Simulation summary

At the HSE06 level, Nb4N5 in I4/m ((001)-plane biaxial strain: -0.8%) shows a N(E) within ~0.2 eV of EF of 0.145 states/eV per atom, an E_strain of 2.929 meV atom⁻¹ and a mean in-plane stress (negative in compression) of -5.468 GPa.
In the lab, unstrained P (orthorhombic A17 black phosphorus, Cmce) shows a highest zone-centre phonon of 467 cm⁻¹ (Raman). At the r2SCAN+D3(BJ) level, P in P2/m (+0.5% uniaxial strain along [010]) (remark: without LO-TO splitting) shows a maximum zone-center phonon frequency (no LO-TO splitting) of 474 cm⁻¹.
At the LDA level, ZrPtSe2Te2 in P3m1 (uniaxial strain ε = +0.75% along [11-20]) shows a N(E) within ~0.2 eV of EF of 0.237 states/eV per atom.
At the r2SCAN level, Rb2FCl in R-3m shows an average volume per atom of 28 Å3/atom.
At the PBEsol level, RbAg2RhF6 in R-3 shows an elastic tensor component C33 of 37.30 GPa, an elastic tensor component C44 of 14.03 GPa, a Poisson's ratio (Hill) of 0.357, an isotropic aggregate VP of 3.270 km s⁻¹, a S-wave velocity of the polycrystalline material of 1.541 km s⁻¹ and a θD from elastic constants of 203.2 K.
According to HSE06, BaAuIn2Ge in I4mm has a B0 of 53 GPa.
At the TM level, Zr2RuIn in P4/mmm (at p = 16 GPa) shows a N(E) within ~0.2 eV of EF of 0.751 states/eV per atom and a ⟨vF⟩ of 2.935 10⁵ m/s.
According to TASK, GeSi2C3 in P3m1 has a computed minimum direct band gap of 3.813 eV.
At the SevenNet-l3i5 (machine-learned potential) level, Ba4SbTe2I in I4/mmm shows a B0 of 24 GPa.
According to r2SCAN, LuPd2Ag in C2/m has a computed electronic band gap of 0.0 eV.
At the PBEsol level, Co4HfZrSi4 in Cmmm (remark: without LO-TO splitting) shows a maximum zone-center phonon frequency (no LO-TO splitting) of 524 cm⁻¹.
According to RPA@r2SCAN, TaPd2 in I4/mmm has a formation enthalpy of -0.5 eV per atom.
At the PBEsol level, Na2CdSiSe2Te2 in C2 shows a S-wave velocity of the polycrystalline material of 1.454 km s⁻¹ and a θD from elastic constants of 161.4 K.
According to evGW0@PBEsol, K3SbTe3 in R3m has a computed minimum direct band gap of 1.972 eV.
At the HSE06 level, K2AcLaSe4 in P2/m (remark: doubtful) shows a conduction-band effective mass of 0.57 m₀.
When CaGe2O5 (P-1) is measured, c = 6.862 Å (powder X-ray diffraction, on the paper's own axes). When unstrained CaGe2O5 (phase not stated) is measured, the density is 4.86 g/cm³. According to HSE06, triclinic CaGe2O5 ((100)-plane biaxial strain: -2%) has a unit-cell parameter a of 5.492 Å, a b lattice parameter of 5.409 Å, a length of lattice vector c of 6.766 Å, a ρ of 4.960 g/cm^3, an average nearest-neighbor distance of 1.822 Å and a shortest Ge nearest-neighbour distance of 1.736 Å.